Computed values

Q: What does rev-vdW-DF2 give for CsCl-type ZnY?
A: The mean atomic volume is 22.3 Å³ per atom.
Experimentally, ZnY (Pm-3m) has a volume of 22.90 Å³/atom (diffraction).

Q: What does HSE06 hybrid DFT give for NpIn$_3$ (#221)?
A: The calculated E$_{gap}$ is 0.00 eV.

Task: estimate the HSE06+D3(BJ) result for 1T-silicon ditelluride (#164) (uniaxially strained by +2.4% along [1-100]).
Answer: avg. Fermi velocity v$_F$ 5.374 10⁵ m/s, strain energy 2.526 meV atom⁻¹ and σ$_{uniaxial}$ (tensile > 0) 1.530 GPa

Q: What does r²SCAN+rVV10 give for krypton (#225)?
A: The absorption edge at α = 10 μm⁻¹ is 8.651 eV, the R(589 nm) is 3.642 %, the index of refraction n for 589 nm light is 1.472, the Im(ñ) at 589 nm is 0.000, the index of refraction n for 193 nm light is 1.591 and the Im(ñ) at 193 nm is 0.000.
Experiment gives Kr (solid, Fm-3m) a refractive index of 1.346 (at 546.1 nm, solid at the triple point).